| Formula | Symmetry | System | Theory | Remark | Result | experiment |
|---|---|---|---|---|---|---|
| Al2AsP | P3m1 | tin-on-phosphorus substitution (site 2 of 2), substituted fraction x = 1/8 | LDA | - | cell parameter a 3.929 Å; unit-cell edge length c 13.03 Å; mean dopant-site bond length (CN = 4) 2.583 Å; relative change in volume per atom 2.249 % | - |
| RuNi | - | (100) film, about 8 Å thick ({111} on the underlying cubic axes), with Cu for the outermost Ni | LDA | - | D(E) averaged from about 0.2 eV below to about 0.2 eV above E_F 1.089 states/eV per atom | - |
| ZrTe2 | P-3m1 | sheet, 3 layers | PBE+D3(BJ) | - | energy of cleavage 0.61 J/m2 | - |
| SnO | Pmn2_1 | - | rev-vdW-DF2 | - | cell volume per atom 19.0 Å³ per atom | SnO (P4/nmm): volume = 17.46 Å³/atom (diffraction) |
| Zr2CrB2 | P4/mbm | hafnium-on-zirconium substitution, substituted fraction x = 1/12 | r2SCAN | not the ground state | D(E) averaged from about 0.4 eV below to about 0.4 eV above E_F 0.574 states/eV per atom; spin polarization near the Fermi level -57.43 %; total magnetic moment per cell 10.34 μ_B; largest local magnetic moment (spin contribution) 1.964 μ_B | - |
| SnSi2Ge3 | P3m1 | - | rev-vdW-DF2 | doubtful: it includes the strain energy of another functional's geometry | formation energy from the elements 0.09 eV/atom | - |
| sphalerite-type CdSe(110) slab | - | thickness t = 8.6 Å | LDA | - | calculated band-gap energy 1.23 eV | bulk CdSe (sphalerite, F-43m): band gap = 1.7 eV (300 K, direct) |
| In3Al2PAs4 | Cm | neutral phosphorus-on-arsenic antisite (next to 4 In), 30-site supercell, all Δμ = 0 relative to the elemental phases | PBEsol | - | E_form -0.09 eV | - |
| Cu4In3AlO8 | P2/m | - | PBEsol | doubtful | ε_∞ (isotropic average) 5.504; long-wavelength index of refraction (isotropic average) 2.346 | - |
| WReCo2P2 | Pmn21 | (100) surface, 5.7 Å film | PBE | - | average nearest-neighbour interatomic distance 2.267 Å; film thickness (nucleus to nucleus) 4.219 Å; shortest nearest-neighbor distance 2.175 Å | - |
| HfNb2C3 | Immm | - | PBEsol | - | D(E) averaged from about 0.4 eV below to about 0.4 eV above E_F 0.304 states/eV per atom; highest phonon frequency at q = 0 for the cell used in the calculation 642.5 1/cm; polarization-averaged intraband plasma energy 6.033 eV; direction-averaged resistivity scaling figure of merit (ρ_0λ) 10.08 10⁻¹⁶ Ω m²; excess enthalpy over a mechanical mixture of Fm-3m HfC and Fm-3m NbC -13.59 meV atom⁻¹ | - |
| CsPbBrCl2 | P4/mmm | - | PET-OMAD-S (machine-learned potential) | doubtful: the cell and its end members may not have kept one structure | excess enthalpy over a mechanical mixture of Pm-3m CsPbCl3 and Pm-3m CsPbBr3 1.843 meV atom⁻¹ | - |
| Ag3Al4 | I4/mmm | Cu substituting for Ag (next to 12 Ag), 1 in 15 | MACE-MPA-0 (machine-learned potential) | - | substitution energy E_sub 0.33 eV | - |
| ScTiN2 | Pmmn | neutral nitrogen vacancy defect (next to 4 Sc and 2 Ti), supercell of 32 atoms | PBE | - | D(E) averaged from about 0.4 eV below to about 0.4 eV above E_F 0.318 states/eV per atom | - |
| CsTaTe3 | P6_3/mmc | - | PBEsol | - | D(E) averaged from about 0.2 eV below to about 0.2 eV above E_F 0.442 states/eV per atom | - |
| CoNiB2 | Amm2 | - | PBE | - | calculated band-gap energy 0.00 eV | - |